Formula & Symmetry & System & Theory & Result & experiment \\
\hline
LaAuSn & P63mc & - & r²SCAN+rVV10 & ΔEf -0.96 eV/atom & - \\
Tl3TaS4 & I-43m & - & DD-r²SCANH with spin-orbit coupling & theoretical band gap Eg 3.02 eV & band gap 2.7 eV (optical absorption edge) \\
SrSm2BeO5 & Ama2 & - & r²SCAN & mass density 7.17 g cm⁻³; E_hull (compound itself excluded from the hull) 41 meV/atom & - \\
Ta2MoRe & Fm-3m & - & r²SCAN & mass density 16.31 g cm⁻³; cohesive energy (E_coh) 7.66 eV/atom; Fermi-level density of states 0.46 per eV per atom & - \\
Cs2NaFe3O6 & C2 & transition: Néel & r²SCAN fit to orders, Monte Carlo & antiferromagnetic ordering temperature T_N by total-energy mapping 1220 K & - \\
Li3BeF5 & P4/nmm & - & r²SCAN & theoretical direct gap Eg^dir 8.67 eV & - \\
AgCuSiS3 & Cc & - & r²SCANh & theoretical direct gap Eg^dir 2.16 eV; E_hull (compound itself excluded from the hull) 16 meV/atom & - \\
HgBF4 & C2 & - & HSE06 & theoretical direct gap Eg^dir 4.29 eV & - \\
Cs2RhTlH6 & Fm-3m & - & r²SCAN & ΔEf -0.25 eV/atom & - \\
BiAsPoSe2 & P21/c & - & r²SCAN+rVV10 & mass density 7.24 g cm⁻³; E_hull (compound itself excluded from the hull) 83 meV/atom; cohesive energy (E_coh) 2.86 eV/atom & - \\
Si5B2Se & I-42m & - & PBE & bulk modulus B0 102 GPa & - \\
GeSb2O6 & P312 & - & PBE & ΔEf -1.36 eV/atom & - \\
Ra2SiS4 & C2/m & - & r²SCANh & theoretical band gap Eg 3.88 eV & - \\
Cu2MnFeS4 & Cm & - & r²SCAN & mass density 4.10 g cm⁻³; E_hull (compound itself excluded from the hull) 32 meV/atom; cohesive energy (E_coh) 4.03 eV/atom; Fermi-level density of states 0.54 per eV per atom & - \\
Ag6V2F9 & P-1 & - & r²SCAN+U & mean atomic volume 14.1 Å³/atom & - \\
FeNi5 & R32 & - & r²SCAN & net magnetic moment μ 1.06 Bohr magnetons per atom & - \\